With PBEsol, we obtain for RhCrV2Ta2 (Pm, no. 6) a volume of 14.3 Å³ per atom.
With MEAM (force field), we obtain for Pt3Ti2 (Cmcm, no. 63) a volume of 15.6 Å³ per atom.
Calculations on TeSe2 (R-3m, no. 166) with HSE06+D3 yield a volume of 27.6 Å³ per atom.
With r²SCAN, we obtain for FeTa3 (Pm-3n, no. 223) a volume of 16.1 Å³ per atom.
As measured, Ni3B (Pnma) has a volume of 9.48 Å³/atom (293 K, diffraction). With PET-OMat-S (machine-learned potential), we obtain for Ni3B (I-42m, no. 121) a volume of 9.3 Å³ per atom.
Calculations on CdK4P2 (R-3m, no. 166) with N12-SX yield a volume of 35.4 Å³ per atom.
With LAK, we obtain for Ba4SeTe3 (Cmmm, no. 65) a volume of 43.7 Å³ per atom.
Calculations on MgCdZnTe3 (C2) with r²SCAN yield a volume of 32.4 Å³ per atom.
With r²SCAN, we obtain for Ti2CaSrO6 (I-42m, no. 121) a volume of 11.6 Å³ per atom.
Calculations on Pb2K2Ge2O7 (P-3, no. 147) with mBEEF yield a volume of 18.1 Å³ per atom.
Calculations on Sn2Gd (Cmcm, no. 63) with PBEsol yield a volume of 25.6 Å³ per atom.
In experiments on Ag (Fm-3m), the volume is 17.05 Å³/atom (293 K, diffraction). With SCC-DFTB (tight binding), we obtain for face-centered cubic Ag a volume of 19.3 Å³ per atom.
Calculations on Re2WMoS4Te4 (Cm, no. 8) with rVV10 yield a volume of 22.5 Å³ per atom.
With PBEsol, we obtain for Pt2Co4Ni3IrAl10 (Cm) a volume of 12.3 Å³ per atom.
With r²SCAN, we obtain for TiNb (P4/nmm) a volume of 17.6 Å³ per atom.
In the lab, NbTe4 (P4/mcc) shows a volume of 27.67 Å³/atom (diffraction). With PBEsol, we obtain for NbTe4 (P4/mcc, no. 124) a volume of 28.6 Å³ per atom.
With r²SCAN, we obtain for Mg6SiGe3 (Amm2, no. 38) a volume of 19.6 Å³ per atom.
Calculations on GaAl3Mg10Ca2 (C2, no. 5) with PET-OMat-S (machine-learned potential) yield a volume of 23.7 Å³ per atom.
Calculations on VTi3C2N2 (C2/m, no. 12) with PET-OMat-S (machine-learned potential) yield a volume of 9.6 Å³ per atom.
With HSE06, we obtain for W3V5 (Cmmm, no. 65) a volume of 14.1 Å³ per atom.
Calculations on Au2La3Si4 (C2/m, no. 12) with r²SCAN yield a volume of 22.8 Å³ per atom.
With PBEsol, we obtain for Tl8Hg4TeSeO2 (C2/m, no. 12) a volume of 27.8 Å³ per atom.
With r²SCAN, we obtain for Al3LaO6 (C2/c, no. 15) a volume of 13.1 Å³ per atom.
Calculations on SnZrBa2O6 (Fm-3m, no. 225) with rigid-ion Morse (force field) yield a volume of 14.4 Å³ per atom.